Calculated properties

Mn2Pd4InP (R-3m) was studied in MACE-MPA-0 (machine-learned potential) (remark: without LO-TO splitting), where its top optical phonon equals 239 cm-1.

orthorhombic ordered Ga0.75Al0.25P0.25As0.75 (Pmm2) (uniaxial [100] strain of -1.5%) was studied in r2SCAN meta-GGA, where its computed band gap equals 1.34 eV.

Within PET-OMAD-S+D3(BJ) (machine-learned potential), monoclinic gold(III) chloride (P21/c) is found to have a volume of 23.7 Å³/atom. Experiment gives it a volume of 26.81 Å³/atom (diffraction).

rhombohedral MoMn2N (R-3m) was studied in HSE06 hybrid DFT (remark: not the ground state; doubtful: it includes the strain energy of another functional's geometry), where its energy of formation equals 0.37 eV/atom.